Calculated properties

At the r2SCAN level, YPd2In4 in P4/mmm shows a compression modulus of 86 GPa.

According to r²SCAN+rVV10, the (110) surface of In4As3P in P-43m has an E_surf of 0.73 J m-2.

At the r2SCAN level, orthorhombic Dy2BC in Cmcm, orthorhombic shows a compression modulus of 120 GPa.

At the r2SCAN level, tetragonal Y4GeSe3 in I4/mmm, tetragonal shows a minimum over directions of the phonon-limited resistivity ρ at 300 K (r2SCAN, with SOC correction if any) of 21.23 μΩ-cm.

At the HSE06 level, layered perovskite Ca3Ti2O7 shows a calculated band gap of 4.09 eV. In the lab, Ca3Ti2O7 (Cmc21) shows a band gap of 3.94 eV (single crystal, 300 K, optical absorption).

According to HSE06, orthorhombic MgGa2SiN4 in Pmn21, orthorhombic has a calculated band gap of 4.46 eV.

According to r2SCAN, monoclinic intermetallic La4Ga2Sn5 in C2/m, monoclinic has a shear modulus μ of 23 GPa and an elastic modulus (E) of 59 GPa.

At the r2SCAN level, orthorhombic intermetallic Tm3Ni3Al in Cmcm, orthorhombic shows a shear modulus μ of 28 GPa and an elastic modulus (E) of 78 GPa.

At the r2SCAN level, trigonal barium aluminum tin fluoride (Ba2AlSn2F11) in P32, trigonal shows a magnetic moment of 0.00 μ_B/atom.

At the r2SCAN level, monoclinic intermetallic Ni7Ir3 in C2/m, monoclinic shows a maximum atomic magnetic moment μ_max of 0.92 μ_B, a Js of 0.79 T, an absolute spin polarisation at the Fermi level of 56 % and an energy by which FM order is favored over the best competing order of 20 meV per magnetic atom.

According to r2SCAN, orthorhombic hafnium oxide (Hf4O) in Cmce, orthorhombic has a crystal density of 13.29 g/cm^3, an E_hull (compound itself excluded from the hull) of 8 meV/atom, a cohesive energy Ec of 6.83 eV/atom and a DOS at EF of 0.43 per eV per atom.

According to r²SCAN+rVV10, orthorhombic intermetallic Ti3Mn in Immm, orthorhombic has a shear modulus μ of 76 GPa and an elastic modulus (E) of 194 GPa.

According to phonons alone in r²SCAN, at 300 K, trigonal titanium vanadium carbide (Ti2VC3) in P-3m1, trigonal (spin-orbit: if heavy) has a resistivity due to electron-phonon scattering at 300 K of 32.46 μΩ-cm and an electron mean free path at 300 K of 4.4 nm.

At the r2SCAN level, tetragonal intermetallic Ta7W5 in P4/mmm, tetragonal shows a calculated band gap of 0.00 eV.

According to HSE06, monoclinic lead gold oxide (PbAu3O6) in C2/m, monoclinic has a calculated band gap of 0.37 eV.

According to Boltzmann equation in r²SCAN+rVV10, monoclinic thallium indium sulfide (TlIn5S6) in P21/m, monoclinic has a Wigner coherence term as a fraction of the total lattice thermal conductivity at 300 K (r2SCAN, Boltzmann transport) of 33.00 %, a κL,max/κL,min at 300 K (r2SCAN, BTE) of 2.51, a lattice thermal conductivity along the least conductive direction at 300 K (BTE, r2SCAN) of 0.38 W m⁻¹ K⁻¹, a r2SCAN Boltzmann-equation mean phonon linewidth relative to frequency at 300 K of 7.80 % and an average κL at 300 K (BTE, r2SCAN) of 0.62 W m⁻¹ K⁻¹.

At the perturbation theory (r²SCAN) level, monoclinic Ge2SeS2 in Cc, monoclinic shows a high-frequency dielectric constant used as input to AMSET of 6.1.

According to r2SCAN, monoclinic titanium vanadium carbide (Ti2V2C3) in C2/m, monoclinic has a ρ(300 K) of 19.4 μΩ-cm.

At the r2SCAN level, a cubic ordered Hf0.25Ti0.75C(100) slab in Pm-3m, cubic shows an E_surf of 1.75 J m-2.

According to r²SCAN, at 300 K with vibrations, triclinic Cs2Li2GeO4 in P-1, triclinic has a r2SCAN volume at 300 K including vibrational effects of 17.10 Å³/atom. As measured, it has a volume of 16.72 Å³/atom (diffraction).

At the r²SCAN, from the optical spectrum level, rhombohedral indium selenide (In3Se4) in R-3m, rhombohedral (wavelength: 633, thickness: 10) shows a conduction-electron plasma energy of 3.31 eV.

At the r2SCAN level, cubic intermetallic Sc12Ni6In in Im-3, cubic (remark: the magnetic order is undecided) shows a magnetic moment of 0.12 μ_B/atom.

According to r²SCAN+U, V5O12 in P21/c has a crystal density of 2.97 g/cm^3 and an E_hull (compound itself excluded from the hull) of 28 meV/atom.

According to r2SCAN, monoclinic titanium vanadium sulfide (TiVS3) in P21/m, monoclinic has a visible light transmittance of a film 10 nm thick of 55 %, a Q_LSP (−ε′/ε″) at 633 nm of 0.00, a R at 633 nm of 31 %, an absolute reflectance anisotropy between polarizations at 633 nm of 8 points, an average interband ε2 from 800 to 2500 nm of 15.2 and a spectrally averaged (700–1350 nm) volume-normalised absorption of a small nanosphere in water of 7.5 μm² per μm³.

According to Boltzmann equation in r²SCAN+rVV10, pyrite-type CdSe2 in Pa-3 has a Wigner coherence term as a fraction of the total lattice thermal conductivity at 300 K (r2SCAN, Boltzmann transport) of 13.01 %, a κL,max/κL,min at 300 K (r2SCAN, BTE) of 1.00, a lowest directional κL at 300 K (r2SCAN+vdW) of 1.71 W m⁻¹ K⁻¹, a r2SCAN Boltzmann-equation mean phonon linewidth relative to frequency at 300 K of 4.30 % and an average κL at 300 K (BTE, r2SCAN) of 1.71 W m⁻¹ K⁻¹.

According to r2SCAN, the (11-2) surface of Ni7PdGe8 in P-1 (no spin) has a work function Φ of 4.91 eV.

According to MPB, on r²SCAN+rVV10 with the gap of HSE06, tetragonal AgBSe2 in I-42d, tetragonal has a min. pitch of two adjacent waveguides operating at 1550 nm of 1320 nm.

According to Boltzmann equation in r²SCAN+rVV10, with Hf's mass set to 232, HfPtSn in F-43m (temperature: 300, grain: 20, mass of: Hf, mass: 232.0) has a relative coherence contribution to the lattice thermal conductivity at 300 K (BTE, r2SCAN, one element's mass changed) of 0.00 %, a four-phonon scattering fraction for heat-carrying modes at 300 K from the Boltzmann transport equation with r2SCAN and an altered atomic mass for one element of 4.0 %, a mean free path above which phonons carry half of the heat at 300 K (Boltzmann transport equation, r²SCAN, altered mass for one element) of 79.3 nm, a κph,a (300 K, r2SCAN BTE, modified mass for one atomic species) of 17.93 W m⁻¹ K⁻¹, a b-axis lattice thermal conductivity at 300 K (BTE, r2SCAN) with the atomic mass of one element changed of 17.93 W m⁻¹ K⁻¹ and a c-axis lattice thermal conductivity at 300 K from the Boltzmann transport equation in r2SCAN with the atomic mass of one element altered of 17.93 W m⁻¹ K⁻¹.

At the r2SCAN level, tetragonal LaRh2GeP in P4/nmm, tetragonal shows a magnetic moment of 0.00 μ_B/atom.

At the r2SCAN level, triclinic CuNbO3F in P-1, triclinic shows a ΔE (1st peak − 1st inflection point) of 1.6 eV.

According to Boltzmann equation in r²SCAN, rhombohedral CuGeAsTe in R3m, rhombohedral has a Wigner coherence term as a fraction of the total lattice thermal conductivity at 300 K (r2SCAN, Boltzmann transport) of 0.00 % and a mean fractional phonon linewidth ⟨Γ/ω⟩ at T = 300 K from r²SCAN of 0.8 %.

At the r²SCAN+rVV10 level, anti-Ruddlesden–Popper Ca4Bi2O shows a highest pure quadrupole resonance frequency of bismuth-209 of 9.20 MHz.